Q: What does r²SCAN+rVV10 give for a random mixed crystal of CdTeSe (Se content 51.4%) (F4̄3m)?
A: The average volume per atom is 31.3 Å^3/atom.

Q: What does r²SCAN+rVV10 give for triclinic Br₃ClTl (P1)?
A: The average volume per atom is 34.2 Å^3/atom.

Task: estimate the r²SCAN+U result for a random alloy of V0.25Ge0.75O2 (P42/mnm).
Answer: average volume per atom 9.4 Å^3/atom

Q: What does DFT (r2SCAN) give for a random mixed crystal of Lu₂Ru₀.₇₅Ti₁.₂₅O₇ (Fd3̄m)?
A: The average volume per atom is 11.4 Å^3/atom.

Task: estimate the DFT (r2SCAN) result for a random mixed crystal of Ta₀.₇₅Ho₀.₂₅B₂ (P6/mmm).
Answer: average volume per atom 9.6 Å^3/atom

Q: What does DFT (r2SCAN) give for alpha-O₂Te?
A: The average volume per atom is 15.1 Å^3/atom.
In experiments on O2Te (P41212), the volume is 14.66 Å³/atom (diffraction).

Q: What does DFT (r2SCAN) give for hexagonal calcium indium phosphide CaIn₂P₂ (P6₃/mmc)?
A: The average volume per atom is 24.8 Å^3/atom.
Experiment gives it a volume of 24.39 Å³/atom (90 K, diffraction).

Q: What does DFT (r2SCAN) give for a random alloy of Gd0.625Sc0.375AlO3 (Pnma)?
A: The average volume per atom is 10.0 Å^3/atom.

Task: estimate the DFT (r2SCAN) result for a random mixed crystal of CaCuAuSi₂ (I4/mmm).
Answer: average volume per atom 17.5 Å^3/atom

Q: What does DFT (r2SCAN) give for a random mixed crystal of BPAs (As content 63.1%) (F4̄3m)?
A: The average volume per atom is 12.9 Å^3/atom.

Q: What does r²SCAN+rVV10 give for a random alloy of MoSe0.5S1.5 (P63/mmc)?
A: The average volume per atom is 18.8 Å^3/atom.

Q: What does DFT (r2SCAN) give for a random mixed crystal of (Y₀.₂₅In₀.₇₅)₂O₃ (Ia3̄)?
A: The average volume per atom is 13.6 Å^3/atom.

Task: estimate the r²SCAN+rVV10 result for monoclinic mercury cadmium sulfide Hg₂CdS₃ (Cc).
Answer: average volume per atom 25.4 Å^3/atom

Task: estimate the DFT (r2SCAN) result for a random mixed crystal of CuAl₀.₅Sc₀.₅O₂ (R3̄m).
Answer: average volume per atom 11.3 Å^3/atom

Q: What does DFT (r2SCAN) give for tetragonal spinel Cu₂GeO₄?
A: The average volume per atom is 10.8 Å^3/atom.

Task: estimate the r²SCAN+rVV10 result for Sr2NiGe (R3m).
Answer: average volume per atom 31.1 Å^3/atom

Task: estimate the DFT (r2SCAN) result for a random mixed crystal of Ta₀.₂₅Hf₀.₇₅Al₃ (I4/mmm).
Answer: average volume per atom 16.6 Å^3/atom

Q: What does DFT (r2SCAN) give for a random alloy of Ru0.75Ti0.25 (P63/mmc)?
A: The average volume per atom is 14.1 Å^3/atom.

Task: estimate the DFT (r2SCAN) result for a random mixed crystal of Co₀.₇₃₃Ru₀.₂₆₇Ga (Pm3̄m).
Answer: average volume per atom 12.2 Å^3/atom

Q: What does r²SCAN+rVV10 give for a random alloy of CuGaTe1.792S0.208 (I-42d)?
A: The average volume per atom is 25.9 Å^3/atom.

Task: estimate the DFT (r2SCAN) result for cubic BAs (F-43m).
Answer: average volume per atom 13.7 Å^3/atom
As measured, it has a volume of 13.63 Å³/atom (diffraction).

Q: What does r²SCAN+rVV10 give for a random mixed crystal of Si(S₀.₂₅Se₀.₇₅)₂ (Ibam)?
A: The average volume per atom is 27.2 Å^3/atom.

Q: What does r²SCAN+rVV10 give for a random mixed crystal of ZnSn(Sb₀.₃₇₅P₀.₆₂₅)₂ (I4̄2d)?
A: The average volume per atom is 25.3 Å^3/atom.

Q: What does r²SCAN+rVV10 give for Ta2IrTe6 (C2/m)?
A: The average volume per atom is 26.6 Å^3/atom.